DFT results

Crystal & Symmetry & System & Theory & Remark & Result & observed \\
\hline
Ni$_2$PdPtSi$_4$ & Pm & - & r2SCAN meta-GGA & - & DOS within ~0.4 eV of E$_F$ 0.302 states/eV per atom & - \\
orthorhombic CaCl2 & Pnnm & Sb substituting for Ca, 25% Sb & HSE06@PBE & - & computed widest gap in the density of states around E$_F$ 2.165 eV; computed energy gap between occupied and unoccupied states 1.444 eV; net magnetic moment of the simulation cell (spin only) 1 Bohr magnetons; largest local magnetic moment (spin contribution) 0.348 Bohr magnetons & undoped CaCl2 (Pnnm): band gap = 10.5 eV (single crystal, XPS and quantum yield) \\
W$_2$NbS$_6$ & Cm & - & rVV10 & - & DOS within ~0.2 eV of E$_F$ 0.344 states/eV per atom & - \\
AgInTe$_2$(100) slab & P$\bar{4}$2$_1$m & film thickness 14.7 Å & r2SCAN meta-GGA & - & EA 4.2 eV & - \\
B1 indium nitride(110) slab & - & film thickness 8.2 Å & DFT (PBEsol) & - & vacuum work function 4.6 eV & - \\
bismuth-I(11$\bar{2}$0) slab & - & film thickness 6.8 Å & DFT (PBEsol) & - & VBM depth below vacuum 4.5 eV & - \\
NbVS$_4$(010) slab & Cmmm & film thickness 8.3 Å & vdW-DF-cx & - & DOS within ~0.2 eV of E$_F$ 0.673 states/eV per atom & - \\
Bi$_2$Sn$_2$Ni$_3$ & C2/m & - & DFT (PBEsol) & - & minimum atomic pair distance r$_{min}$ 2.597 Å & - \\
rhodium silicide(001) slab & P2$_1$/c & film thickness 10.2 Å & RPBE & doubtful: it includes the strain energy of another functional's geometry & specific surface energy 1.3 J/m^2 & - \\
magnesium germanium nitride & P3m1 & substitutional Ga impurity at the Ge site, ε$_{biaxial}$ = +1.6%, strain plane (0001) in the ordered-cell basis, Ga doping level 25% & DFT (PBEsol) & - & a-axis lattice constant 3.260 Å; cell parameter along the c axis 5.358 Å; mean dopant–nearest-neighbour distance 1.857 Å; ΔV$_{atom}$/V$_{atom}$ 0.583 % & - \\
Bi$_3$Sb$_3$Se$_4$S$_2$ & P3m1 & - & r2SCAN+D4 & - & DOS within ~0.4 eV of E$_F$ 0.151 states/eV per atom & - \\
cotunnite (lead chloride) & - & neutral Cl vacancy (4-fold site), 24 atoms per supercell & DFT (PBEsol) & - & computed widest gap in the density of states around E$_F$ 2.350 eV; computed energy gap between occupied and unoccupied states 0.525 eV & undoped PbCl2 (orthorhombic, Pnma): band gap = 4.88 eV (298 K) \\
Zr$_3$GeO$_8$ & I$\bar{4}$2m & substitutional vanadium impurity at the Zr site (4-fold site), dopant: V, 16.7% & DFT (PBE) & - & net magnetic moment of the simulation cell (spin only) 1 Bohr magnetons & - \\
tin disulfide(001) slab & Fd$\bar{3}$m & film thickness 7.8 Å & DFT (PBEsol) & - & specific surface energy 0.4 J/m^2 & - \\
scheelite strontium tungstate & - & - & DFT (PBE) & - & a-axis lattice constant 5.487 Å; cell parameter along the c axis 12.13 Å & a = 5.417, c = 11.951 Å (scheelite) \\
magnesium germanide & - & film with its surfaces parallel to the (111) planes, thickness of about 11 Å, with substitution of the outermost Mg by Ca & DFT (PBEsol) & - & mean nearest-neighbor separation 2.785 Å; vertical distance between the top and bottom atoms 9.805 Å; d$_{NN}$ between a substituted site and the rest of the film 2.862 Å & - \\
NbWS4 & - & V substituting for Nb in a sheet, 1 in 6 & DFT (PBEsol) & - & substitution energy E$_{sub}$ 0.6 eV & - \\
tetragonal zirconia(100) slab & - & film thickness 10.8 Å & DFT (PBEsol) & - & specific surface energy 1.2 J/m^2 & ZrO2 (tetragonal, P42/nmc): mean surface energy = 0.9 J/m² (powder, nanostructure, surface enthalpy, nanocrystalline, area from XRD crystallite size, oxide melt solution calorimetry) \\
titanium disulfide & P$\bar{3}$m1 & freestanding sheet, 1 ML & optB88-vdW & doubtful: the gap is so narrow that the bands may be crossed or inverted & computed min. direct gap 0.425 eV & - \\
Pd6GeSi2 & P-62m & (10-10) surface, 22.7 Å film & r2SCAN meta-GGA & - & mean nearest-neighbor separation 2.435 Å; separation of the film's two opposite outermost atomic planes 21.09 Å; minimum atomic pair distance r$_{min}$ 2.343 Å & - \\
hexagonal-diamond germanium(0001) slab & - & H-capped slab of thickness 13.2 Å & DFT (PBEsol) & - & VBM depth below vacuum 4.2 eV & - \\
γ′-Co$_3$Nb(111) slab & - & film thickness 10.3 Å & DFT (PBEsol) & - & mean nearest-neighbor separation 2.490 Å; separation of the film's two opposite outermost atomic planes 8.232 Å; minimum atomic pair distance r$_{min}$ 2.467 Å & - \\
TaTiGe$_2$Si$_2$(110) slab & F222 & film thickness 4.2 Å & DFT (PBEsol) & - & specific surface energy 1.5 J/m^2 & - \\
VTi$_5$C$_6$(010) slab & C2/m & film thickness 4.5 Å & DFT (PBE) & - & DOS within ~0.2 eV of E$_F$ 0.499 states/eV per atom & - \\
Ti$_3$C$_2$F & P$\bar{4}$m2 & - & r2SCAN meta-GGA & - & compression modulus 167 GPa & - \\
wurtzite CdTe & P63mc & (11-20) surface, 9.2 Å film & revPBE+D3(BJ) & - & computed E$_g$ 2.0 eV & CdTe (P63mc): band gap = 1.47 eV (film, UV-Vis absorption) \\
GaAlPN & I212121 & - & revTPSS & doubtful: it includes the strain energy of another functional's geometry & mixing enthalpy with respect to P$\bar{4}$m2 GaAlP$_2$ and P$\bar{4}$m2 GaAlN$_2$ 134.1 meV/atom & - \\
Ge$_4$Se$_3$S & - & freestanding sheet & MACE-MPA-0 (machine-learned potential) & doubtful: it relaxed to a cell whose proportions differ from the given one's by over 8% & highest Γ-point phonon frequency of the simulation cell 261.3 cm^-1; mixing energy relative to isostructural GeSe and GeS sheets 1.207 meV/atom & - \\
silicon & - & - & GFN1-xTB (tight binding) & - & compression modulus 84 GPa & bulk modulus = 98 GPa (diamond) \\
lithium thiogallate & R3m & substitutional Br impurity at the S site (next to 3 Ga and 1 Li), dopant: Br, 25% & PBE+D4 & doubtful: the moment doesn't fit the electron count, so bands are partly filled on this k-mesh & net magnetic moment of the simulation cell (spin only) 0.791 Bohr magnetons; largest local magnetic moment (spin contribution) 0.370 Bohr magnetons & - \\
zincblende silicon carbide(110) slab & - & H-capped slab of thickness 9.2 Å & PBE+D3(BJ) & - & VBM depth below vacuum 5.1 eV & - \\
Al$_2$AsP & P3m1 & - & MACE-MPA-0 (machine-learned potential) & - & mean atomic volume 22 Å3/atom & - \\